PBEsol gives Au3Cu [I4/mmm] a cell volume per atom of 15.7 Å^3/atom. Experiment gives Au3Cu (Pm-3m) a volume of 15.76 Å³/atom (diffraction).
r²SCAN+SOC predicts that Ce2Ag2O2TeS [Imma] has a net spin moment of 0.24 Bohr magnetons per atom.
r²SCAN gives HfPdAu6 [C2/m] (C2/m order with 50% unlike pairs) a N(E) within ~0.4 eV of EF of 0.394 states/eV per atom.
rVV10 gives GeH3Cl [Cmc21] (at 1 GPa) an average electron effective mass of 0.48 mₑ.
r²SCAN predicts that Ti4Cr3C2N5 [R3m] has a density of 5.552 g/cm^3, a ⟨dNN⟩ of 2.095 Å, a unit-cell parameter a of 3.000 Å, a c lattice constant of 50.82 Å and a Ti-site bond length averaged over the 6 nearest neighbours of 2.121 Å.
vdW-DF3-opt2 gives PbCdSe2 [Pmmn] (remark: doubtful: the gap is so narrow that the bands may be inverted) an average electron effective mass of 0.31 mₑ.
r²SCAN predicts that CuPbSiP3 [Cm] (constrained to the CuGeSiP3 lattice) has a ⟨dNN⟩ of 2.284 Å and a Pb-site bond length averaged over the 4 nearest neighbours of 2.700 Å.
optPBE-vdW predicts that RuRh2In3 [P4/mmm] has a cell volume per atom of 17.1 Å^3/atom.
vdW-DF2 gives Ba3ZnSe4 [R-3c] (+1.6% [0001] uniaxial strain, lateral dimensions fixed) a theoretical smallest valence-to-conduction band gap at the same k-point of 2.174 eV.
r²SCAN+D4 predicts that Sb4Te3 [R-3m] has a cell volume per atom of 32.4 Å^3/atom.
AM05 predicts that TiVO4 [I41md] has a net spin moment of 0.17 Bohr magnetons per atom.
r²SCAN gives ZrNiGe [P4/nmm] a cell volume per atom of 15.8 Å^3/atom.
HISS predicts that IrCo4Ag [P3m1] has a net spin moment of 1.47 Bohr magnetons per atom.
HSE06+D3(BJ) gives ZrSn2S6 [R-3] a heat of formation of -0.96 eV per atom.
LDA gives BaPdBN [P4/nmm] (constrained to the CaPdBN lattice) a N(E) within ~0.2 eV of EF of 0.180 states/eV per atom.
WC predicts that AgAl5 [P-3m1] has a N(E) within ~0.2 eV of EF of 0.400 states/eV per atom.
r²SCAN predicts that CaIn2SiO6 [Cc] (biaxial ε∥ = -3.6%, (001) plane) has a unit-cell parameter a of 10.39 Å, a lattice parameter b of 8.800 Å, a c lattice constant of 5.669 Å, a density of 5.239 g/cm^3, a ⟨dNN⟩ of 1.887 Å and a d_min(O–first shell) of 1.605 Å.
LDA gives Mn2InTaO6 [R3] a net spin moment of 0.00 Bohr magnetons per atom.
PBEsol gives calcium tungstate [P2/c] a cell volume per atom of 12.8 Å^3/atom. Experiment gives CaWO4 (I41/a) a volume of 13.04 Å³/atom (298 K, diffraction).
r²SCAN+D3(BJ) gives krypton [Fm-3m] (at 1 GPa) a cell volume per atom of 39.0 Å^3/atom.
HSE06 predicts that Nb3ZnIn2 [P4/mmm] (remark: doubtful: it includes the strain energy of another functional's geometry) has a heat of formation of -0.05 eV per atom.
PET-OMat-S (machine-learned potential) predicts that Ti2Mn2Pt2AlGe [P-4m2] has a C44 of 77.88 GPa, a VRH Poisson's ratio of 0.359, an isotropic aggregate VP of 4.890 km s⁻¹, a vt (polycrystal) of 2.293 km s⁻¹ and a Debye temperature derived from elastic moduli of 319.8 K.
HSE06+D3(BJ) gives C24H16 [P21] (at 2 GPa) an average electron effective mass of 2.18 mₑ.
mBEEF predicts that Sr2IrPt3In4 [P-4m2] has a N(E) within ~0.2 eV of EF of 0.459 states/eV per atom.
MS-B86bl predicts that Mg3CdWO6 [R3m] (remark: doubtful: it includes the strain energy of another functional's geometry) has a heat of formation of -1.65 eV per atom.
HSE12 predicts that KTlCl4 [I41/a] (biaxial ε∥ = +3%, (100) plane) has a theoretical band gap Eg of 4.23 eV.
MACE-MPA-0 (machine-learned potential) predicts that Sr6Al2O [Fm-3m] has a lowest q = 0 optical phonon frequency ν_opt (minus sign if imaginary) of -28.45 1/cm.
r²SCAN predicts that LiTiPtGa [F-43m] has an E_onset (α = 10 μm⁻¹) of 1.752 eV, a spectral reflectance at 589 nm of 63.30 %, an index of refraction at 589 nm of 6.270, an absorption index k at 589 nm of 3.934, an index of refraction at 193 nm of 1.208 and an absorption index k at 193 nm of 2.855.
PET-OMat-S (machine-learned potential) predicts that TiVPd10 [C2/m] has an isotropic shear modulus μ (Hill approximation) of 67.11 GPa, a polycrystalline Young's modulus (Hill) of 177.5 GPa, a VRH Poisson's ratio of 0.323, an isotropic aggregate VP of 4.893 km s⁻¹, a vt (polycrystal) of 2.504 km s⁻¹ and a Debye temperature derived from elastic moduli of 338.3 K.
MS0 gives V2TaGe6 [C222] a N(E) within ~0.2 eV of EF of 0.477 states/eV per atom.
r²SCAN gives pentatungsten trisilicide [I4/mcm] (at 3 GPa) a cell volume per atom of 14.1 Å^3/atom.
HSE06 predicts that LaSc3Co4Ge2Si2 [I4mm] (biaxial ε∥ = -3%, (001) plane) has a theoretical band gap Eg of 0.17 eV.